First-principles data

Q: What does r²SCAN give for a substitutional Sn impurity at the Nb site in orthorhombic perovskite NbKO3 (1 in 8)?
A: The substitution energy E_sub is 6.17 eV.

Task: estimate the LDA result for a neutral Mo antisite on the W site (site 2 of 3) in MoW3S5Te3 (space group P3m1, No. 156) (36-atom cell, from the pure elements) (remark: doubtful: it includes the strain energy of another functional's geometry).
Answer: E_f -0.26 eV

Task: estimate the HSE result for a neutral native Cs interstitial in BiPbCsCl6 (space group P312, No. 149) (27-atom cell, from the pure elements) (remark: doubtful: it includes the strain energy of another functional's geometry).
Answer: E_f -0.54 eV

Q: What does GGA-PBEsol give for a substitutional Cd impurity at the Al site in AlCoIrTa (space group R3m, No. 160) (1 in 8) (remark: doubtful: the moment doesn't fit the electron count, so bands are partly filled on this k-mesh)?
A: The total magnetic moment per cell is 0.587 μ_B and the maximum local spin moment is 1.274 μ_B.

Task: estimate the r²SCAN result for HfMo2O8 (space group Pmn21).
Answer: mass density 4.227 g cm⁻³, average nearest-neighbor distance 1.783 Å, lattice parameter along the a axis 5.869 Å, length of lattice vector b 7.300 Å, c 9.140 Å and average bond length from Hf to its 6 closest atoms 2.056 Å
Experimentally, it has a = 5.842, b = 7.282, c = 9.077 Å (295 K, time-of-flight neutron powder diffraction, on the paper's own axes).

Q: What does PET-OMat-S (machine-learned potential) give for a neutral La vacancy (next to 3 Pt and 4 Zn) in La4Pt3Zn (space group Pmm2) (32-atom cell, from the pure elements)?
A: The E_f is 2.19 eV.

Q: What does BEEF-vdW give for the (110) surface of AuSb (space group Fm-3m, No. 225) (4.0 Å film)?
A: The specific surface energy is 0.62 J/m2.

Q: What does CAM-B3LYP give for PtN2O2 (space group R-3m, No. 166)?
A: The theoretical width of the largest electronic gap close to E_F is 6.576 eV and the theoretical energy separation between the highest filled and lowest empty states is 6.576 eV.